DFT results

rhombohedral rubidium germanium iodide
functional: GW (G0W0 from LDA)
computed bandgap energy: 1.52 eV

trigonal AlIn5N6 (space group P31m)
functional: HSE06@PBE
computed bandgap energy: 1.05 eV

rhombohedral Y2TlGaO6 (space group R3)
functional: PBE0
computed bandgap energy: 3.65 eV

PtCo7Ge7Si (space group Cm), -1% biaxial strain in the (010) plane
functional: DFT (PBE)
computed bandgap energy: 0.00 eV

trigonal Ga2AlN3 (space group P3m1)
functional: WC
computed bandgap energy: 2.44 eV
experiment: Ga2AlN3 (alloy, P63mc): band gap = 4.09 eV (film, photoluminescence peak)

tetragonal Hf3NbO8 (space group I-42m)
functional: DFT (r2SCAN)
computed bandgap energy: 0.00 eV

gamma-silicon nitride (space group Fd-3m)
functional: PBE0@PBE
computed bandgap energy: 5.41 eV
experiment: band gap = 5.05 eV (γ, spinel)

TaW7 (space group P2/m)
functional: DFT (PBE)
computed bandgap energy: 0.00 eV

rock-salt zinc oxide (space group Fm-3m), +4.5% biaxial strain in the (001) plane, other dimensions held
functional: GW (G0W0 from PBE)
computed bandgap energy: 1.25 eV
experiment: unstrained ZnO (P63mc): band gap = 3.2 eV (300 K)

hexagonal Tl2SbBr (space group P-6m2)
functional: DFT (PBEsol)
computed bandgap energy: 0.00 eV

PtNi3SiGe3 (space group Pm), -3% biaxial strain in the (001) plane
functional: DFT (PBE)
computed bandgap energy: 0.00 eV

orthorhombic InVSe4 (space group Pmn21), -0.8% biaxial strain in the (001) plane
functional: DFT (LDA)
computed bandgap energy: 0.00 eV

RuCoNiAl3 (space group P4mm), on the lattice of RuIrNiAl3
functional: DFT (LDA)
computed bandgap energy: 0.00 eV

orthorhombic hafnium silicate (HfSiO4) (space group Cmmm)
functional: DFT (PBE)
computed bandgap energy: 1.87 eV
experiment: HfSiO4 (amorphous): band gap = 6.0 eV

rhombohedral SiGe (space group R-3m)
functional: GFN1-xTB (tight binding)
remark: doubtful: the gap is so narrow that the bands may be crossed or inverted
computed bandgap energy: 0.11 eV
experiment: Si0.5Ge0.5 (alloy, amorphous): optical gap = 1.43 eV (film, hydrogenated a-Si,Ge:H, about 50 at.% Ge, magnetron sputtered, Tauc plot)

YAlO3 (space group I4/mcm), at 2 GPa
functional: mBJ
computed bandgap energy: 4.96 eV

LiNbO3-type ZnGeO3 (space group R3c)
functional: DFT (LDA)
computed bandgap energy: 1.87 eV

β-SrCN2 (space group R-3m)
functional: HSE06@PBE
computed bandgap energy: 4.31 eV

PbGe3 (space group Cmcm)
functional: DFT (PBE)
computed bandgap energy: 0.00 eV

monoclinic Mg2GeSiN4 (space group Pc)
functional: DFT (PBE)
computed bandgap energy: 3.51 eV

RbCaInP2 (space group P-4m2), +2.4% biaxial strain in the (001) plane
functional: GW (G0W0 from PBE)
computed bandgap energy: 1.45 eV

rhombohedral zinc silicon nitride (ZnSiN2) (space group R3m), +1.5% biaxial strain in the (0001) plane, other dimensions held
functional: PBE0@PBE
computed bandgap energy: 2.57 eV

delta-Al3Ni2 (space group P-3m1)
functional: WC
computed bandgap energy: 0.00 eV

rhombohedral La2NiZnO6 (space group R-3), +1.5% uniaxial strain along [0001]
functional: rSCAN
computed bandgap energy: 1.22 eV